When CdP$_{2}$ in P2$_{1}$/c is calculated with HSE06 hybrid DFT, the calculated E$_{gap}$ is 1.2 eV. Experimentally, CdP2 (phase not stated) has a band gap of 2.02 eV. When Sr$_{2}$Zn$_{2}$P$_{3}$ in C2/m is calculated with GW (G₀W₀@r²SCAN), the calculated E$_{gap}$ is 1.0 eV. When CsTl2NpBr6 in P21/c is calculated with r²SCAN+U, the calculated E$_{gap}$ is 2.8 eV. We ran HSE06 hybrid DFT on VOF in Pnma and found that its calculated E$_{gap}$ is 3.0 eV. When SiSb2 in Pbam is calculated with HSE06 hybrid DFT, the calculated E$_{gap}$ is 0.8 eV. When C$_{21}$H$_{15}$BrN$_{2}$S in P-1 is calculated with HSE06 hybrid DFT, the calculated E$_{gap}$ is 2.9 eV. When YbCdSn in P-62m is calculated with r2SCAN meta-GGA, the calculated E$_{gap}$ is 0.0 eV. When YbCdSn (P-62m) is measured, the band gap is 0 eV (a metal, no gap). We ran r2SCAN meta-GGA on Zr5Ge3O in P63/mcm and found that its calculated E$_{gap}$ is 0.0 eV.